Compound  Space group  experiment  Theory  Remark  Formation enthalpy [eV/atom]
rhombohedral Be$_{2}$Mg$_{3}$Se$_{4}$Te  R3m  -  HSE  -  -1.00
cubic RuSi  Fm-3m  RuSi (phase not stated): formation enthalpy -67 kJ/mol (298 K)  r²SCAN  -  0.06
hexagonal Nb$_{2}$Mg$_{4}$O$_{9}$  P6$_{3}$/m  Nb2Mg4O9 (P-3c1): formation enthalpy -4424 kJ/mol (powder, DSC heat of reaction of MgO with Nb2O5)  MACE-MPA-0+D3(BJ) (machine-learned potential)  -  -2.85
tetragonal In$_{6}$AuNiPd$_{4}$  I4/mmm  -  r2SCAN+rVV10  -  -0.41
tetragonal Al$_{5}$Zn$_{3}$Sr$_{2}$  P-4m2  -  r²SCAN  -  -0.28
hexagonal TiTe$_{2}$  P6$_{3}$/mmc  TiTe2 (P-3m1): formation enthalpy -50.9 kcal/mol, or -0.736 eV/atom  RPA@r2SCAN  -  -0.68
cubic GeSiO$_{4}$  F-43m  -  SevenNet-l3i5 (machine-learned potential)  -  -2.14
tetragonal Sr$_{2}$AgLiTe$_{2}$F$_{2}$  P-4m2  -  HSE  -  -2.29
orthorhombic CoTa$_{2}$B$_{2}$  Immm  -  mBEEF  doubtful: it includes the strain energy of another functional's geometry  -0.61
trigonal GaPtLaO$_{6}$  P312  -  OFR2  -  -1.69
rhombohedral RhScH$_{6}$  R-3m  -  r²SCAN  -  -0.29
Ga8As7Sb  I-42m  -  SOGGA  -  -0.24
Sc2CuGeO5  P3m1  -  rev-vdW-DF2  -  -2.27
trigonal Sn$_{4}$HfS$_{8}$Se$_{2}$  P3m1  -  MACE-MPA-0 (machine-learned potential)  doubtful: it includes the strain energy of another functional's geometry  -0.58
HfZrNbSb  I4/mmm  -  GGA-PBEsol  -  -0.40
MoTe2  C2/m  MoTe2 (P21/m): formation enthalpy -0.2902 eV/atom (powder, 298.15 K, quoted from O'Hare and Hope)  DFT-LDA  -  -0.20
orthorhombic Sn$_{2}$Si$_{4}$C$_{3}$Ge$_{3}$  Pmm2  -  DFT-LDA  doubtful: it includes the strain energy of another functional's geometry  0.37
Y4S3O4  Amm2  -  r²SCAN  -  -3.22
monoclinic Co$_{3}$RbO$_{6}$  C2/m  -  MS-B86bl  doubtful: it includes the strain energy of another functional's geometry  -1.19
YFeO3  P4mm  -  GGA-PBEsol  not the ground state  -2.29
CaRh2Sn7  I4/mmm  -  r2SCAN+rVV10  -  -0.39
Ca2LaBiO6  R-3  -  r²SCAN  -  -2.62
trigonal Bi$_{2}$Sn$_{3}$Se$_{6}$  P-31m  -  r²SCAN  -  -0.35
cubic BiAgSr$_{2}$  Pm-3m  -  MS2  doubtful: it includes the strain energy of another functional's geometry  -0.54